Calculated properties

* monoclinic Sr₃Mg₂In₉ [C2/m, no. 12]: r²SCAN mean density of states in a window of roughly ±0.4 eV centred on EF 0.368 states/eV per atom
* orthorhombic Ca₂PtO₄ [Pbam, no. 55], (100) facet, slab thickness = 5.7 Å: vdW-DF-C09 EA 3.26 eV
* Pd2Au2Al [I4/mmm], Sn substituting for Al, 1 in 5: PBEsol substitution energy E_sub 1.39 eV
* rhombohedral Li₂AgTlCl₆ [R3, no. 146], substitutional Ge on the Tl site, 1/4 substitution: r²SCAN substitution energy E_sub 0.47 eV
* rhombohedral ZnTe [R3̄m, no. 166], atomically thin sheet, 3-layer: HISS theoretical Eg 2.12 eV [measured: bulk ZnTe (F-43m): band gap = 2.3 eV (300 K)]
* orthorhombic Sc₂NiAs [Amm2, no. 38], (010) facet, slab thickness = 5.5 Å: PBEsol mean density of states in a window of roughly ±0.2 eV centred on EF 1.229 states/eV per atom
* Hf₂AlN MAX phase, neutral H interstitial, 32-site supercell: AM05 mean density of states in a window of roughly ±0.4 eV centred on EF 0.335 states/eV per atom
* tetragonal TiCuSb [I4/mmm, no. 139], (100) facet, slab thickness = 11.6 Å: SG4 (remark: doubtful: it includes the strain energy of another functional's geometry) E_surf 1.45 J m⁻²
* monoclinic Pt₂Se₃Te [P2/m, no. 10], substitutional Bi on the Te site, 1/4 substitution: r²SCAN (remark: doubtful: it includes the strain energy of another functional's geometry) substitution energy E_sub 0.25 eV
* Mn2Rh9Cu [P4/mmm]: r²SCAN+rVV10 mean density of states in a window of roughly ±0.4 eV centred on EF 1.240 states/eV per atom, spin polarization near the Fermi level 33.36 %, largest atomic spin magnetic moment 3.800 Bohr magnetons
* monoclinic Mn₂TiS₄ [C2/m, no. 12]: PBEsol mean atomic volume 15.2 Å3/atom
* lanarkite-type Pb₂MoO₅: LC-ωPBE (remark: doubtful: differences from other cells or methods may come from unequal k-meshes, smearings or other settings) theoretical width of the largest electronic gap close to EF 8.879 eV, theoretical highest occupied to lowest unoccupied eigenvalue gap 8.879 eV [measured: band gap = 4.25 eV (single crystal, optical absorption edge)]
* double perovskite Ba2YSbO6 [Fm-3m], Bi substituting for Sb, 1 in 4: r²SCAN a-axis lattice constant 8.475 angstrom, mean dopant–neighbour distance over the 6 closest atoms 2.077 angstrom, relative change in volume per atom 1.454 %
* orthorhombic SrGa₂O₄ [Ama2, no. 40], substitutional N on the O site (site 1 of 3), 1/24 substitution: BLYP+D3(BJ) cell spin magnetic moment 1 Bohr magnetons, largest atomic spin magnetic moment 0.822 Bohr magnetons
* YNi2Ge [P63/mmc], (10-10) surface, 7.0 Å film: LDA mean density of states in a window of roughly ±0.2 eV centred on EF 0.730 states/eV per atom
* LiScPdGe [F-43m], (110) surface, 8.8 Å film: PET-OMat-S (machine-learned potential) E_surf 1.07 J m⁻²
* trigonal AlSiO₃ [P3̄1m, no. 162]: SevenNet-l3i5 (machine-learned potential) GH 70.61 GPa, Young's modulus (Voigt–Reuss–Hill average) 177.1 GPa, c11 328.6 GPa, c12 96.66 GPa, c13 49.38 GPa, c33 140.2 GPa
* D03 Fe₃Si, substitutional Sn on the Fe site (next to 8 Fe), 1/24 substitution: PBEsol mean density of states in a window of roughly ±0.4 eV centred on EF 0.905 states/eV per atom, spin polarization near the Fermi level 29.58 %, cell spin magnetic moment 30.32 Bohr magnetons, largest atomic spin magnetic moment 2.546 Bohr magnetons
* luzonite Cu₃AsS₄, substitutional Se on the Cu site (site 1 of 2), 1/12 substitution: r²SCAN+D4 mean density of states in a window of roughly ±0.4 eV centred on EF 0.380 states/eV per atom
* TaCu5 [P4/mmm], (110) surface, 5.7 Å film: HSE06 (remark: doubtful: it includes the strain energy of another functional's geometry) E_surf 1.76 J m⁻²
* L21 FeCo₂Ge: PBEsol mean density of states in a window of roughly ±0.4 eV centred on EF 1.169 states/eV per atom, spin polarization near the Fermi level -67.26 %, largest atomic spin magnetic moment 2.749 Bohr magnetons
* hexagonal Ag₅Se [P6̄2m, no. 189], (101̄0) facet, slab thickness = 17.5 Å: HISS theoretical Eg 0.00 eV
* orthorhombic LaCN₂F [Cmcm, no. 63], substitutional As on the N site, 1/20 substitution: HSE06 theoretical width of the largest electronic gap close to EF 3.180 eV, theoretical highest occupied to lowest unoccupied eigenvalue gap 3.180 eV
* trigonal Ta₃Nb₂C₂N₃ [P3m1, no. 156], substitutional Ru on the Ta site (site 1 of 3), 1/12 substitution: LDA mean density of states in a window of roughly ±0.4 eV centred on EF 0.346 states/eV per atom